Simulation summary

| crystal | symmetry | case | measured | method | remark | result |
|---|---|---|---|---|---|---|
| AgCu₂PTe₄ | I4̄2m | - | - | r2SCAN+rVV10 | - | total magnetic moment per atom 0.00 μB/atom |
| SrAu₂O₄ | I4₁/a | - | - | r2SCAN | - | bulk modulus 109 GPa |
| CaScBi | I4/mmm | - | - | r2SCAN | - | E_form -0.83 eV per atom |
| Sr₅Mo₂N₇ | P1̄ | - | - | r2SCAN | - | total magnetic moment per atom 0.00 μB/atom |
| CaMgS2 | P3m1 | - | - | r2SCAN | - | theoretical Eg 3.42 eV |
| Na2AgAlP2 | Cmce | - | - | r2SCAN+rVV10 | - | mass density 3.47 g cm⁻³; decomposition energy (negative if stable) 19 meV/atom; cohesion energy 3.23 eV per atom |
| Y₃GaSi₃ | Cmcm | - | - | r2SCAN | - | total magnetic moment per atom 0.00 μB/atom |
| La₃YO₆ | R3̄ | - | - | PBEsol, at the ground state's structure | - | estimated EC − E_5d(Ce³⁺) -0.11 eV |
| Ag16In15AlSe16S16 | C2 | - | - | HSEsol | - | theoretical Eg 1.25 eV |
| SiS₂ (silicon disulfide) | P2₁/c | - | SiS2 (Ibam): cohesive energy 4.21 eV per atom (heats of formation); SiS2 (orthorhombic, Ibam): density 2.04 g/cm³ | r2SCAN+rVV10 | - | mass density 2.24 g cm⁻³; decomposition energy (negative if stable) -461 meV/atom; cohesion energy 4.40 eV per atom |
| Zr₂CdAl | P4/mmm | (102)-oriented surface | - | r2SCAN | - | surface energy γ 1.60 J/m² |
| bixbyite indium oxide | Ia3̄ | - | In2O3 (phase not stated): Young's modulus 160.03 GPa (film, 298 K, crystallised by plasma bombardment at -800 V bias, on glass, 30 nm indentation depth, nanoindentation) | r2SCAN | - | shear modulus of elasticity 64 GPa; elastic modulus 172 GPa |
| V8C6Br | Immm | no spin | - | r2SCAN | - | mass density 5.86 g cm⁻³; cohesion energy 5.90 eV per atom; density of states at the Fermi energy 0.62 per eV per atom |
| LiGdMo2O8 | P2/c | - | - | HSE06 | - | theoretical minimum vertical gap between the valence and conduction bands 4.43 eV |
| HgTi₃N₂ | P6₃/mmc | - | - | r2SCAN | - | E_form -1.41 eV per atom |
| samarium aluminate perovskite | - | - | volume 10.46 Å³/atom (diffraction) | HSE06 | - | cell volume per atom 10.4 Å³ per atom |
| ScHfGaGe3 | Amm2 | - | - | PBEsol | - | theoretical Eg 0.00 eV |
| Sc₃CO₂ | Immm | (001)-oriented surface | - | r2SCAN | - | surface energy γ 1.70 J/m² |
| Cs₁₀TaAsS₈Cl₄ | Imm2 | (101)-oriented surface | - | r2SCAN | - | surface energy γ 0.14 J/m² |
| V₅Ga₂C₃ | R3̄m | - | - | PBEsol | - | shear modulus of elasticity 146 GPa; elastic modulus 355 GPa |
| Mn₃FeS₆ | R3̄ | (112̄0)-oriented surface | - | r2SCAN+rVV10 | - | E_vac − EF 5.84 eV |
| MnTa₄C₂S₄ | R3̄m | (0001)-oriented surface, slab: large | - | the study of adsorption in HSE06+D4 (starting from r2SCAN+rVV10's structures) | - | CO adsorption energy (HSE06+D4) -0.12 eV |
| CrCoB₃ | Cmcm | - | - | r2SCAN, for its lowest face | - | surface formation energy per unit area 2.12 J/m²; work function 5.09 eV |
| α-manganese arsenide | P6₃/mmc | elements: metals | - | r2SCAN | another defect is cheaper | lowest antisite pair formation energy 4.13 eV |